Simulation summary

Crystal & Space group & Case & Functional & V/N [Å^3/atom] & expt. \\
\hline
O4Ra3S2Sr3 & P-1 & - & r²SCAN+D3(BJ) & 23.9 & - \\
Al2CuRh & P4/mmm & - & LDA & 12.7 & - \\
FeB & Cmcm & - & BEEF-vdW & 8.1 & FeB (Pnma): volume = 8.23 Å³/atom (300 K, diffraction) \\
Mo3Ni2 & C2/m & - & HSE06 & 13.3 & - \\
Zr3HfSi4 & Pm & - & r²SCAN & 17.5 & - \\
S5TeVW2 & Cm & - & rVV10 & 20.0 & - \\
AlBaO8Sb2 & P-3m1 & - & LDA & 15.9 & - \\
OScZr & P4/nmm & - & vdW-DF3-opt2 & 15.0 & - \\
AlNbO4 & F-43m & at 8 GPa & r²SCAN+D3(BJ)-ATM & 21.9 & - \\
fcc Ag & - & - & HSEsol+SOC & 16.8 & volume = 16.87 Å³/atom (diffraction) \\
Cu3VS2Te2 & Cmm2 & - & mBEEF & 22.7 & - \\
Ba2Nb2O7 & C2/m & - & PET-OMAD-S (machine-learned potential) & 20.1 & - \\